| Compound | Symmetry | System | Functional | Remark | Result | experiment |
|---|---|---|---|---|---|---|
| CuBO2 | I-42d | - | r2SCAN | - | volume per atom 8.0 Å^3/atom | - |
| SrPbTa2O7 | C2 | - | SevenNet-l3i5 (machine-learned potential) | - | ΔEf -2.62 eV atom⁻¹ | - |
| monoclinic MoSe7TeW3 | Pm | sulfur substitutional on selenium (site 5 of 7), 1 in 28 | SG4 | doubtful: it includes the strain energy of another functional's geometry | substitution energy -0.37 eV | - |
| rhombohedral S9SeTa2W3 | R3m | neutral sulfur monovacancy (site 7 of 9), 45-atom cell, from the pure elements | optB88-vdW | doubtful: it includes the strain energy of another functional's geometry | formation enthalpy 3.26 eV | - |
| orthorhombic BO2SeY | Cmc2_1 | - | HSE06 | - | lattice parameter a 5.617 Å; b-axis lattice constant 16.58 Å; c lattice constant 4.172 Å; calculated density 3.602 g/cm^3; average nearest-neighbour interatomic distance 1.823 Å; shortest interatomic contact 1.320 Å | a = 5.662, b = 16.586 Å (on the paper's own axes) |
| BaHfP2 | R-3m | (11-20) surface, 3.9 Å film | PBEsol | - | conduction band minimum below the vacuum level 2.88 eV | - |
| cubic VMnFeGa intermetallic | F-43m | (110) slab, 6.0 Å film | r²SCAN+rVV10 | doubtful | theoretical energy band gap 0.00 eV | - |
| monoclinic yttrium indium aluminum nitride (Y2InAlN4) | Pm | neutral interstitial oxygen atom, 32-atom cell, from the pure elements | HSE06 | - | formation enthalpy -1.90 eV | - |
| tetragonal magnesium zinc oxide (MgZn2O3) | I-4m2 | - | PBE0@PBE | - | theoretical widest DOS gap near the Fermi level EF 3.990 eV; theoretical occupied-unoccupied gap 3.990 eV | MgZn2O3 (alloy, P63mc): band gap 3.99 eV (film, optical transmission) |
| SrNbO3 | R-3c | neutral O vacancy, 40-atom cell, from the pure elements | r2SCAN | doubtful | formation enthalpy 6.38 eV | - |
| monoclinic AlAsGa2Te3 | Cm | - | vdW-DF-cx | - | theoretical energy band gap 0.00 eV | - |
| PdNi7Ge4 | Pm | Cu substituting for Ni (site 2 of 7), 1 in 14 | vdW-DF | - | electronic DOS in a window of about ±0.4 eV centered on the Fermi energy 0.457 states/eV per atom | - |